Computed values

Formula & Symmetry & System & Functional & V/N [Å³/atom] & experiment \\
\hline
C7H4NiO2S7 & C2/c, monoclinic & at 2 GPa & HSE06+D3(BJ) & 13.2 & C7H4NiO2S7 (C2/c) at ambient pressure: volume 15.38 Å³/atom (diffraction) \\
Ru5CoNi2 & I4/mmm & at 4 GPa & r2SCAN & 12.4 & - \\
BaMgLa2O5 & Immm & - & rSCAN & 15.5 & - \\
ordered Mg0.5Zn0.5Na2SiSe4 & Amm2, orthorhombic & - & PBEsol & 26.5 & - \\
SrBi3Fe3TiO12 & R3, rhombohedral & - & MACE-MPA-0 (machine-learned potential) & 13.0 & - \\
CrHfF6 & R-3, rhombohedral & - & PBEsol & 16.6 & - \\
InF3 & R-3c, rhombohedral & +0.75% biaxial strain in the (0001) plane & PBEsol & 15.2 & unstrained InF3 (R-3c): volume 15.19 Å³/atom (diffraction) \\
Mg6Rh2Pt & P-3m1, trigonal & -1% biaxial strain in the (0001) plane & PET-OMAD-S (machine-learned potential) & 16.3 & - \\
Kr & P63/mmc & at 8 GPa & rVV10 & 28.4 & - \\
Ba3Au2P4 & C2/m, monoclinic & - & PBEsol & 24.0 & - \\
Hf3Co2NiSi3 & P3m1 & - & BEEF-vdW & 16.5 & - \\
Zn3InBiSe6 & R3 & - & SevenNet-0 (machine-learned potential) & 28.0 & - \\
Sr3PbO4 & Pm-3m, cubic & - & PBEsol & 17.0 & - \\
AgC2N3 & Pnma & +3% biaxial strain in the (001) plane & PBEsol & 15.5 & unstrained AgC2N3 (Pnma): volume 14.53 Å³/atom (diffraction) \\
PuCo2 & Fd-3m, cubic & - & PET-OMat-S (machine-learned potential) & 13.6 & volume 14.55 Å³/atom (diffraction) \\
Cu3Ag2Sn & Amm2, orthorhombic & +1.2% uniaxial strain along [100] & PBEsol & 14.9 & - \\